Calculations on Ru2Pb3O7 (I4/mmm) with PBEsol yield a calculated density of 9.893 g/cc, a ⟨dNN⟩ of 2.113 Å, a cell length a of 3.862 Å, a lattice constant c of 21.06 Å and an avg. 1NN shell distance (Pb site) of 2.737 Å.
Calculations on Al2Ga2NSb3 (Pm) with PBEsol yield a calculated density of 5.037 g/cc, a ⟨dNN⟩ of 2.296 Å, a cell length a of 6.615 Å, a b of 4.020 Å, a lattice constant c of 7.100 Å and a β angle of the conventional unit cell of 90.81 deg.
With PBEsol, we obtain for TiAl2BaO6 (R32) a calculated density of 5.175 g/cc, a ⟨dNN⟩ of 1.923 Å, a cell length a of 5.287 Å, a lattice constant c of 13.32 Å and an average distance from the Ti site to its 3 nearest neighbors of 1.896 Å.
With r2SCAN, we obtain for Mo2PtCo (P3m1) a calculated density of 12.72 g/cc, a ⟨dNN⟩ of 2.658 Å, a cell length a of 2.744 Å, a lattice constant c of 8.927 Å and an average distance from the Pt site to its 12 nearest neighbors of 2.731 Å.
With PBEsol, we obtain for HfV2N3 (I4/mmm) a calculated density of 9.217 g/cc, a ⟨dNN⟩ of 2.010 Å, a cell length a of 3.008 Å, a lattice constant c of 12.84 Å and an average distance from the V site to its 6 nearest neighbors of 2.132 Å.
Calculations on InCsCl4 (R-3m) with PBEsol yield a calculated density of 3.650 g/cc, a ⟨dNN⟩ of 2.735 Å, a cell length a of 4.992 Å, a lattice constant c of 24.64 Å and an average distance from the In site to its 8 nearest neighbors of 2.789 Å.
With PBEsol, we obtain for GaFe2 (Cmmm) a calculated density of 8.329 g/cc, a ⟨dNN⟩ of 2.405 Å, a cell length a of 4.071 Å, a b of 7.044 Å, a lattice constant c of 2.523 Å and an average distance from the Ga site to its 14 nearest neighbors of 2.646 Å.
Calculations on Sn2SSe (Imma) with PBE yield a calculated density of 5.485 g/cc, a ⟨dNN⟩ of 2.956 Å, a cell length a of 8.420 Å, a b of 11.91 Å and a lattice constant c of 8.418 Å.
Calculations on zincblende BeS (F-43m) with PBEsol yield a calculated density of 2.406 g/cc, a ⟨dNN⟩ of 2.096 Å, a cell length a of 4.840 Å and an average distance from the Be site to its 4 nearest neighbors of 2.096 Å. Experiment gives it a density of 2.36 g/cm³ (cubic, 298 K) and a = 4.86 Å (sphalerite, powder).
With r2SCAN, we obtain for Ti2HfPb3O9 (P-3m1) a calculated density of 8.946 g/cc, a ⟨dNN⟩ of 2.103 Å, a cell length a of 5.651 Å, a lattice constant c of 6.980 Å and an average distance from the Pb site to its 12 nearest neighbors of 2.838 Å.
Calculations on Al6C5 (C2/m) with PBEsol yield a calculated density of 3.148 g/cc, a ⟨dNN⟩ of 2.023 Å, a cell length a of 5.223 Å, a b of 8.983 Å, a lattice constant c of 5.277 Å and a β angle of the conventional unit cell of 109.0 deg.
Calculations on HfZrPb2O6 (Amm2) with PBEsol yield a calculated density of 9.040 g/cc, a ⟨dNN⟩ of 2.093 Å, a cell length a of 8.221 Å, a b of 5.842 Å, a lattice constant c of 5.967 Å and an average distance from the Hf site to its 6 nearest neighbors of 2.087 Å.
With rev-vdW-DF2, we obtain for SbB7N8 (Amm2) a calculated density of 3.181 g/cc, a ⟨dNN⟩ of 1.488 Å, a cell length a of 2.583 Å, a b of 13.11 Å, a lattice constant c of 9.543 Å and an average distance from the Sb site to its 3 nearest neighbors of 2.005 Å.
With PBEsol, we obtain for ZrCu (Cmcm) a calculated density of 7.588 g/cc, a ⟨dNN⟩ of 2.617 Å, a cell length a of 3.189 Å, a b of 10.41 Å, a lattice constant c of 4.082 Å and a shortest Cu nearest-neighbor distance of 2.507 Å. When ZrCu (amorphous, metallic glass) is measured, the density is 7.33 g/cm³.
With r2SCAN, we obtain for AuCs2PBr6 (P4/mmm) a calculated density of 5.064 g/cc, a ⟨dNN⟩ of 2.840 Å, a cell length a of 5.281 Å, a lattice constant c of 11.44 Å and an average distance from the Br site to its 2 nearest neighbors of 2.714 Å.
With PBEsol, we obtain for Mg2PCl (P-6m2) a calculated density of 2.129 g/cc, a ⟨dNN⟩ of 2.581 Å, a cell length a of 4.480 Å, a lattice constant c of 5.163 Å and an avg. 1NN shell distance (Mg site) of 2.584 Å.
Calculations on FeNi (Pm-3m) with PBE yield a calculated density of 8.207 g/cc, a ⟨dNN⟩ of 2.469 Å, a cell length a of 2.851 Å and an average distance from the Ni site to its 8 nearest neighbors of 2.469 Å. Measurements on FeNi (tetrataenite, P4/mmm) find a density of 8.28 g/cm³.
Calculations on SrBaZr2O6 (P4/mmm) with r2SCAN yield a calculated density of 5.738 g/cc and a ⟨dNN⟩ of 2.259 Å.
Calculations on AgHf3 (Pm-3m) with PBEsol yield a calculated density of 13.39 g/cc, a ⟨dNN⟩ of 3.044 Å, a cell length a of 4.305 Å and an average distance from the Hf site to its 12 nearest neighbors of 3.044 Å.
Calculations on AuCd-type PtMo with PBEsol yield a calculated density of 16.25 g/cc, a ⟨dNN⟩ of 2.718 Å, a cell length a of 4.456 Å, a b of 2.718 Å, a lattice constant c of 4.913 Å and an average distance from the Pt site to its 12 nearest neighbors of 2.761 Å. When it is measured, a = 4.475, b = 2.729, c = 4.914 Å (on the paper's own axes). When PtMo (phase not stated) is measured, the density is 15.7 g/cm³ (approximate).
With PBEsol, we obtain for zincblende GaP (F-43m) (-2% equibiaxial strain in (110)) a calculated density of 4.286 g/cc, a ⟨dNN⟩ of 2.322 Å, a shortest Ga–neighbor distance in the first coordination shell of 2.322 Å, a largest Ga–ligand distance in the first coordination shell of 2.342 Å and a lattice strain perpendicular to the (110) planes of 1.198 %. When unstrained GaP (F-43m) is measured, the density is 4.13 g/cm³ (theoretical density).
With PBEsol, we obtain for Al3P2As (Imm2) a calculated density of 2.837 g/cc, a ⟨dNN⟩ of 2.382 Å, a cell length a of 3.920 Å, a b of 11.75 Å, a lattice constant c of 5.536 Å and an average distance from the Al site to its 4 nearest neighbors of 2.399 Å.
With PBEsol, we obtain for NbYO4 (P4/nbm) a calculated density of 5.711 g/cc, a ⟨dNN⟩ of 1.960 Å, a cell length a of 5.315 Å, a lattice constant c of 5.060 Å and a shortest Nb nearest-neighbor distance of 1.885 Å. In experiments on NbYO4 (β-fergusonite, C2/c), the density is 5.57 g/cm³ (calculated from cell).
With PBE, we obtain for Ti2HfN3 (I4/mmm) a calculated density of 8.387 g/cc, a ⟨dNN⟩ of 2.109 Å, a cell length a of 3.088 Å, a lattice constant c of 13.14 Å and an average distance from the Ti site to its 6 nearest neighbors of 2.185 Å.
With PBE, we obtain for TaLiO3 (R-3c) a calculated density of 7.186 g/cc, a ⟨dNN⟩ of 1.990 Å, a cell length a of 5.228 Å, a lattice constant c of 13.82 Å and an average distance from the Ta site to its 6 nearest neighbors of 1.999 Å. In the lab, it shows a = 5.22, c = 13.763 Å (trigonal). In the lab, TaLiO3 (3m, R3c) shows a density of 7.45 g/cm³ (single crystal).
Calculations on AgIn2 (P-3m1) with PBEsol yield a calculated density of 8.562 g/cc, a ⟨dNN⟩ of 2.872 Å, a cell length a of 3.359 Å, a lattice constant c of 6.699 Å and an average distance from the Ag site to its 6 nearest neighbors of 2.872 Å.
With rVV10, we obtain for AlGaPSb (P3m1) a calculated density of 4.006 g/cc, a ⟨dNN⟩ of 2.483 Å, a cell length a of 4.163 Å, a lattice constant c of 6.890 Å and an average distance from the P site to its 4 nearest neighbors of 2.484 Å.
Calculations on C15 Bi2K (+1.2% equibiaxial strain in (001)) with r2SCAN (remark: doubtful: the k-mesh, or the interpolation on it, may be too coarse) yield a calculated density of 6.993 g/cc, a ⟨dNN⟩ of 3.532 Å, a shortest K–neighbor distance in the first coordination shell of 3.887 Å, a largest K–ligand distance in the first coordination shell of 4.132 Å and a lattice strain perpendicular to the (001) planes of -2.392 %.
With PBEsol, we obtain for GaAg (Cmmm) a calculated density of 8.809 g/cc, a ⟨dNN⟩ of 2.701 Å, a cell length a of 2.905 Å, a b of 5.061 Å, a lattice constant c of 4.555 Å and an average distance from the Ga site to its 10 nearest neighbors of 2.828 Å.
Calculations on Pb2SeTe (P3m1) with PBE yield a calculated density of 6.276 g/cc, a ⟨dNN⟩ of 3.027 Å, a cell length a of 5.374 Å, a lattice constant c of 6.568 Å and an average distance from the Pb site to its 4 nearest neighbors of 3.098 Å.
Calculations on TaSiCSn (P3m1) with r2SCAN yield a calculated density of 8.319 g/cc, a ⟨dNN⟩ of 2.185 Å, a cell length a of 3.196 Å, a lattice constant c of 23.00 Å and an average distance from the Ta site to its 4 nearest neighbors of 2.781 Å.
Calculations on L12 Sn3La with PBE yield a calculated density of 7.366 g/cc, a ⟨dNN⟩ of 3.404 Å, a cell length a of 4.815 Å and an average distance from the Sn site to its 12 nearest neighbors of 3.404 Å. Experimentally, it has a = 4.782 Å (ordered Cu3Au type).